Q: What does optB88-vdW give for PbGeSe2 (P21/m, no. 11) (remark: doubtful: it includes the strain energy of another functional's geometry)?
A: The formation energy is -0.39 eV per atom.

Q: What does PET-OMat-S (machine-learned potential) give for YScIn2Al8N12 (Cm, no. 8)?
A: The formation energy is -1.22 eV per atom.

Q: What does PET-OMat-S (machine-learned potential) give for bismuth selenide (Pnma, no. 62)?
A: The formation energy is -0.35 eV per atom.
In experiments on Bi2Se3 (R-3m), the formation enthalpy is -33.45 kcal/mol (298 K, thermochemical measurement).

Task: estimate the PET-OMat-S (machine-learned potential) result for Ti2Ga (P63/mmc, no. 194).
Answer: formation energy -0.41 eV per atom
In the lab, it shows a formation enthalpy of -117 kJ/mol (powder, 298 K, direct synthesis calorimetry).